formula & symmetry & case & measured & theory & remark & result \\
\hline
Ga$_3$In$_2$PSb$_4$ & Cm, no. 8 & neutral missing In atom (VIn) (site 1 of 2), calculated in a cell of 30 atoms & - & hybrid DFT (HSE06) & doubtful: the moment doesn't fit the electron count, so bands are partly filled on this k-mesh & calculated energy of the lowest unoccupied state relative to the highest occupied state 0.000 eV; total spin moment per cell 1.5 μB; largest local magnetic moment (spin contribution) 0.103 μB \\
Ge$_4$SSe$_3$ & Pc, no. 7 & Sb replacing Se (SbSe) (site 2 of 3), on 1 of 12 sublattice sites & GeS0.25Se0.75 (alloy, Pnma): band gap 1.27 eV (nanostructure, diffuse reflectance) & hybrid DFT (HSE06) & - & calculated maximum gap around the Fermi energy 0.973 eV; calculated energy of the lowest unoccupied state relative to the highest occupied state 0.000 eV \\
Na$_4$H$_8$InBO$_8$Cl$_2$ & P-4m2, no. 115 & - & - & DFT (r2SCAN) & - & formation energy per atom -1.59 eV/atom \\
intermetallic Ir$_7$Ga & Fm-3m, no. 225 & Hg replacing Ga (HgGa), on 1 of 4 sublattice sites & - & r2SCAN+SOC & doubtful & density of states within about 0.4 eV of the Fermi energy 0.815 states/eV per atom \\
stannite Cu2HgSnSe4 & - & Re substituting for Sn, 1 in 4 & - & DFT (r2SCAN) & - & energy of substitution 2.07 eV \\
MnSb$_2$S$_4$ & P-1, no. 2 & Cl replacing S (ClS) (site 2 of 4), on 1 of 16 sublattice sites & undoped MnSb2S4 (phase not stated): band gap 1.0 eV (600 to 750 K, thermal gap, electrical conductivity) & hybrid DFT (HSE06) & not the ground state; doubtful: the moment doesn't fit the electron count, so bands are partly filled on this k-mesh & calculated maximum gap around the Fermi energy 1.420 eV; calculated energy of the lowest unoccupied state relative to the highest occupied state 0.000 eV; total spin moment per cell 20 μB; largest local magnetic moment (spin contribution) 4.495 μB \\
CsCl-type AlNi & - & - & - & DFT-LDA & - & density of states within about 0.4 eV of the Fermi energy 0.438 states/eV per atom \\
Zn$_2$BeSSe$_2$ & Imm2, no. 44 & - & - & MACE-MPA-0 (machine-learned potential) & - & shear modulus (VRH average) 32.36 GPa; Hill-averaged Young's modulus 83.49 GPa; Poisson's ratio from the Hill-averaged bulk and shear moduli 0.290; polycrystalline longitudinal sound velocity 4.946 km/s; isotropic aggregate V$_S$ 2.689 km/s; elastic Debye temperature θ$_D$ 326.9 K \\
Ba4SiGeO8 & Pm & - & - & DFT (r2SCAN) & - & ΔH$_{mix}$ relative to Ba$_2$SiO$_4$ (P21/m) and Ba$_2$GeO$_4$ (P21/m) 3.087 meV atom⁻¹ \\
Sc$_4$CP$_2$ & Pbam, no. 55 & - & - & DFT (PBEsol) & - & formation energy per atom -1.13 eV/atom \\
Al$_3$B$_3$N$_5$P & Cm, no. 8 & neutral Al antisite on the B site (AlB) (next to 3 N), calculated in a cell of 36 atoms & - & B3LYP & doubtful: the cells may differ in a second way, such as a distortion that only some of them made, so their differences needn't come from the stated change & calculated maximum gap around the Fermi energy 2.945 eV; calculated energy of the lowest unoccupied state relative to the highest occupied state 2.945 eV \\
hafnium tantalum tin selenide (HfTa$_2$SnSe$_8$) & P2/m, no. 10 & neutral Ta self-interstitial (Ta$_\text{i}$), 36-atom cell, μ$_i$ = μ$_i$(pure element) & - & PET-MAD-S 1.6 (machine-learned potential) & doubtful: it includes the strain energy of another functional's geometry & E$_{form}$ -0.24 eV \\
inverse perovskite InSc$_3$N & - & Sn replacing In (SnIn), on 1 of 7 sublattice sites & - & DFT (r2SCAN) & - & density of states within about 0.4 eV of the Fermi energy 0.477 states/eV per atom \\
Ag2Ga & P-62m & - & - & DFT (r2SCAN) & - & mass per unit volume 9.426 g/cc; avg. NN distance r$_{NN}$ 2.738 Å; average nearest-neighbor distance around Ga (CN = 11) 2.821 Å \\
intermetallic MnNi$_{14}$Sn & P4/mmm, no. 123 & neutral missing Ni atom (VNi) (site 2 of 5), calculated in a cell of 32 atoms & - & hybrid DFT (HSE06) & doubtful: the cells may be in different spin or electronic states, so their differences needn't come from the stated change & total spin moment per cell 28.12 μB; largest local magnetic moment (spin contribution) 4.054 μB \\
Si2GeSn & P3m1 & Bi substituting for Sn (next to 3 Ge and 1 Si), 1 in 12 & - & MS1 & - & calculated energy of the lowest unoccupied state relative to the highest occupied state 0.000 eV \\
gallium aluminum antimonide (Ga$_5$Al$_3$Sb$_8$) & Cm, no. 8 & Si replacing Al (SiAl) (site 2 of 3), on 1 of 6 sublattice sites & - & OFR2 & doubtful: it includes the strain energy of another functional's geometry & energy of substitution 1.42 eV \\
NbWS3Te & Pmm2 & - & - & hybrid DFT (HSE06) & - & density of states within about 0.4 eV of the Fermi energy 0.270 states/eV per atom \\
yttrium zirconium tantalum nitride (Y$_3$Zr$_3$TaN$_8$) & R-3m, no. 166 & neutral Y antisite on the Zr site (YZr), calculated in a cell of 30 atoms & - & hybrid DFT (HSE06) & - & density of states within about 0.4 eV of the Fermi energy 0.119 states/eV per atom \\
titanium niobium germanide (TiNb$_2$Ge$_6$) & C222, no. 21 & - & - & MACE-MPA-0 (machine-learned potential) & - & shear modulus (VRH average) 104.2 GPa; Hill-averaged Young's modulus 258.4 GPa; Poisson's ratio from the Hill-averaged bulk and shear moduli 0.240; polycrystalline longitudinal sound velocity 6.332 km/s; isotropic aggregate V$_S$ 3.703 km/s; elastic Debye temperature θ$_D$ 482.6 K \\
strontium gold tin sulfide (SrAu$_2$SnS$_4$) & I222, no. 23 & (010) face, 15.2 Å thick layer & - & DFT (PBEsol) & - & conduction band minimum below the vacuum level 4.25 eV \\
intermetallic ZrZnInAl & Pmmm, no. 47 & Pb replacing In (PbIn), on 1 of 8 sublattice sites & - & DFT (r2SCAN) & - & density of states within about 0.4 eV of the Fermi energy 0.268 states/eV per atom \\
intermetallic Ni$_2$Ga$_2$Al & P-3m1, no. 164 & (11-20) face, 6.0 Å thick layer & - & DFT-LDA & - & density of states within about 0.2 eV of the Fermi energy 0.495 states/eV per atom \\
titanium niobium silicide (TiNbSi$_4$) & C2/m, no. 12 & (100) face, 13.6 Å thick layer & - & DFT (r2SCAN) & - & density of states within about 0.2 eV of the Fermi energy 0.546 states/eV per atom \\